cubic Laves phase SrPd₂ in #227; r²SCAN+rVV10; volume: 20.0 Å³ per atom [observed: volume = 19.97 Å³/atom (diffraction)]